- Mo2 Pt1 W1 in Ama2, at the lattice parameters of TiMo2Pt: LDA (VWN) theoretical band-gap energy 0.00 eV
- TaRu4Al3 in Pmmm: DFT (r2SCAN) theoretical band-gap energy 0.00 eV
- cesium hexachloroantimonate in R-3, biaxial ε∥ = +1.2%, (0001) plane: DFT (LDA) theoretical band-gap energy 1.46 eV
- Co1 Mn1 O3 in R3, at the lattice parameters of CoNbO3: SOGGA theoretical band-gap energy 0.00 eV
- Ge1 Li1 Rh1 Ti1 in F-43m, at the lattice parameters of LiHfRhGe: MS1 theoretical band-gap energy 1.35 eV
- Ge3 Si11 in R3m, [1-100] axis strained uniaxially by +0.8%: DFT (PBEsol) theoretical band-gap energy 0.37 eV
- ordered Zr0.5Ti0.5PtSi in P-4m2, biaxial ε∥ = -0.8%, (100) plane: B1WC theoretical band-gap energy 1.88 eV
- vanadium disilicide in Cmcm: PBEsol+DMFT theoretical band-gap energy 0.00 eV [experiment: VSi2 (P6222): band gap 0 eV (a metal, no gap)]
- SrCd3In6O12Te in R3m: r2SCAN+D3(BJ)-ATM theoretical band-gap energy 1.22 eV
- Pt1 Rh2 V1 in Ama2: DFT (PBEsol) theoretical band-gap energy 0.00 eV
- zinc-blende Si0.5Ge0.5 in F-43m, [001] axis strained uniaxially by +3.6%: DD-RSH-CAM theoretical band-gap energy 0.78 eV [experiment: Si0.5Ge0.5 (alloy, amorphous): optical gap 1.43 eV (film, hydrogenated a-Si,Ge:H, about 50 at.% Ge, magnetron sputtered, Tauc plot)]
- In6 Nb1 Sc4 Ti1 in I4/mmm: hybrid DFT (HSE06) theoretical band-gap energy 0.00 eV
- wolframite-type gallium tantalate, [100] axis strained uniaxially by -0.5%: DD-RSH-CAM theoretical band-gap energy 6.39 eV [experiment: unstrained GaTaO4 (P2/c): band gap 4.61 eV (powder, diffuse reflectance)]
- Cs2Sn2BrCl5 in Cm: hybrid DFT (HSE06) theoretical band-gap energy 3.38 eV
- SrGa4 in I4/mmm: DFT (PBEsol) theoretical band-gap energy 0.00 eV
- H1 Hg1 I1 in P1: r2SCAN50 theoretical band-gap energy 4.57 eV
- Al4 Pt1 Rh2 in Cmmm: PBEsol+DMFT theoretical band-gap energy 0.00 eV
- Cu4 Ru1 in I4/mmm: hybrid DFT (HSE06) theoretical band-gap energy 0.00 eV
- germanium carbide in R-3m, biaxial ε∥ = -0.5%, (0001) plane: GFN1-xTB (tight binding) theoretical band-gap energy 1.37 eV
- Ag1 Ga1 Mn1 in P6_3/mmc, at the lattice parameters of MnCuGa: hybrid DFT (HSE06) theoretical band-gap energy 0.00 eV
- Cd1 Mg1 S3 Zn1 in Cc: OFR2 theoretical band-gap energy 2.16 eV
- Ba2 O6 Sn1 Ta1 in P4/mmm, pressurized to 4 GPa: hybrid DFT (HSE06) theoretical band-gap energy 0.00 eV
- La1 N1 O2 Y2 in P-3m1, at the lattice parameters of LaSc2NO2: DFT (r2SCAN) theoretical band-gap energy 0.00 eV
- Ga2 Mg2 Sr1 Zn2 in R-3m: hybrid DFT (HSE06) theoretical band-gap energy 0.00 eV